Calculated properties

Hf2Ti2O (hafnium titanium oxide) (space group P4/mmm), uniaxially strained by +2% along [110], zero transverse strain; PBEsol+U; density of states within about 0.2 eV of the Fermi level: 0.721 states/eV per atom; energy relative to the unstrained cell: 4.910 meV/atom; uniaxial stress, positive in tension: 4.925 GPa
4H-copper; HSEsol (remark: doubtful: it includes the strain energy of another functional's geometry); energy relative to the fcc structure: 7.57 meV/atom
CaAg2As2 (calcium silver arsenide) (space group I4/mmm); MACE-MPA-0 (machine-learned potential); volume: 21.6 Å³/atom
LaYPtGe (lanthanum yttrium platinum germanide) (space group Amm2); r²SCAN; density of states within about 0.2 eV of the Fermi level: 0.465 states/eV per atom; mean Fermi velocity: 3.434 10⁵ m/s; Drude plasma energy (mean over directions): 2.724 eV; resistivity times mean free path, ρλ (mean over directions): 32.10 10⁻¹⁶ Ω m²
HgPbSTe (space group Pmm2); r²SCAN; lowest optical phonon at the zone centre (negative if imaginary): -39.55 cm⁻¹
SrRu2P2 (strontium ruthenium phosphide) (space group I4/mmm); PBEsol; elastic constant C33: 77.76 GPa; elastic constant C44: 42.88 GPa; Poisson's ratio (Hill average): 0.237; longitudinal speed of sound in a polycrystal: 5.124 km/s; transverse speed of sound in a polycrystal: 3.007 km/s; elastic Debye temperature: 380.7 K
intermetallic NbMoAgAl5 (space group Pmm2); MACE-MPA-0 (machine-learned potential); formation energy: -0.27 eV/atom
MgWS4 (magnesium tungsten sulfide) (space group P2/c); LDA; volume: 19.5 Å³/atom
PbSrBr2Cl2 (space group P-4m2); r²SCAN; formation energy: -1.97 eV/atom
Zn2TiSnO6 (zinc titanium tin oxide) (space group R3), lattice fixed to that of Zn2HfSnO6; HSE06; calculated smallest direct gap: 4.296 eV
AlCdSbTe (space group R3m); PBEsol (remark: doubtful); static dielectric constant: 12.8
intermetallic Mg2Y2AgAu3 (space group I4mm); HSE06; calculated band gap: 0.00 eV
Rb2PbCd2Se4 (rubidium lead cadmium selenide) (space group C2/m); DD-RSH-CAM; calculated smallest direct gap: 2.886 eV
silver orthotellurate (space group R-3); PBEsol; volume: 14.1 Å³/atom
intermetallic Sc2NiAl (space group P4/mmm); AM05; volume: 17.1 Å³/atom
AgCuFe2O4 (silver copper iron oxide) (space group P-6m2); PBEsol (remark: without LO-TO splitting); highest zone-center phonon: 684 cm-1
CuHf3N4 (copper hafnium nitride) (space group Pm-3m); HSE06 (remark: without LO-TO splitting); highest zone-center phonon: 566 cm-1
ilmenite-type ZnGeO3 (space group R-3), -1.2% biaxial strain in the (0001) plane; rigid-ion Morse (force field); energy relative to the unstrained cell: 4.375 meV/atom; mean in-plane stress, positive in tension: -6.107 GPa
YAl3O6 (yttrium aluminum oxide) (space group R3), +0.75% [0001] uniaxial strain; r²SCAN; energy relative to the unstrained cell: 0.506 meV/atom; uniaxial stress, positive in tension: 2.236 GPa
CaCo2Ge2 (calcium cobalt germanide) (space group Fmmm); HSE06; calculated band gap: 0.00 eV
YCoSi (yttrium cobalt silicide) (space group P4/nmm); SOGGA; magnetic moment: 0.03 μB/atom
Zr2CoAs4 (space group P-4m2); PBEsol+DMFT; largest lasting moment of a d shell in the paramagnet: 0.183 μB; largest instantaneous moment of a d shell: 1.340 μB; mass enhancement of the quasiparticles: 1.136
barium metaphosphate (space group P-31m); PBEsol; static dielectric constant: 10.5
cadmium monoxide (space group Fm-3m), -2.25% biaxial strain parallel to (110), zero out-of-plane strain; PBEsol (remark: without LO-TO splitting); highest zone-center phonon: 313 cm-1 [measured: unstrained CdO (rocksalt, Fm-3m): highest zone-centre phonon = 262 cm⁻¹ (infrared measurements)]
intermetallic V6PtGa (space group Pm-3); HSE06; lowest optical phonon at the zone centre (negative if imaginary): 141.3 cm⁻¹
intermetallic MnTlAl2 (space group I4/mmm); PBEsol (remark: not the ground state); volume: 16.4 Å³/atom
Hf3TiO8 (space group P-43m); r²SCAN; calculated band gap: 3.91 eV
intermetallic TaNbV3Al (space group R3m); WC; calculated band gap: 0.00 eV
Cu2Sb-type manganese aluminum germanide, biaxially strained by +1% in the (110) plane; r²SCAN (remark: without LO-TO splitting); highest zone-center phonon: 331 cm-1
BeHg6Te7 (beryllium mercury telluride) (space group R3m); PET-OMAD-S (machine-learned potential) (remark: without LO-TO splitting); highest zone-center phonon: 465 cm-1
RaPtBr6 (radium platinum bromide) (space group R-3m); HSE06; elastic constant C13: 11.72 GPa; elastic constant C33: 52.29 GPa; elastic constant C44: 10.69 GPa; Poisson's ratio (Hill average): 0.273; longitudinal speed of sound in a polycrystal: 1.741 km/s; transverse speed of sound in a polycrystal: 0.973 km/s
Sn2Se3Te (space group P3m1); rVV10; formation energy: -0.23 eV/atom